Simulation summary

Cl4 Mg1 Sc1 in No. 164 by r2SCAN+rVV10 (remark: the magnetic order is undecided) -> max. atomic moment 0.52 μ_B, μ_0M_s 0.00 T, energy of the lowest non-ferromagnetic order relative to the ferromagnetic state -1 meV per magnetic atom
orthorhombic CoTe₂ by r2SCAN+rVV10 -> net magnetic moment μ 0.3 μB/atom
celestine (SrSO₄) in No. 62 by the learned potential PET-MAD, at its own relaxed structure and not DFT's -> V_0 (MLIP-relaxed structure) 12.55 A^3/atom, ML-potential energy of formation for structures optimised with the same potential -2.383 eV atom⁻¹, MLIP energy above competing phases (MLIP-relaxed structures) 49 meV atom⁻¹ [expt.: volume = 12.79 Å³/atom (diffraction), formation enthalpy = -1444.7 kJ/mol (298 K)]
Bi1 Cu1 O4 Ti1 in No. 39 by r2SCAN+rVV10 -> computed min. direct gap 0.99 eV
Al2 Cr4 Mn1 in No. 139 by r²SCAN -> net magnetic moment μ 0.0 μB/atom
Se1 Si1 in No. 62 by r2SCAN+rVV10 -> net magnetic moment μ 0.0 μB/atom
Ca1 Cl2 F12 in No. 147 by HSE06 -> computed band gap 5.0 eV
rock-salt VC in Fm-3m by r²SCAN -> D_calc 5.87 g/cc, energy relative to competing phases 72 meV atom⁻¹, E_coh per atom 6.68 eV atom⁻¹, DOS(E_F) 0.54 per eV per atom [expt.: density = 5.71 g/cm³ (cubic), cohesive energy = 6.875 eV per atom (NaCl type)]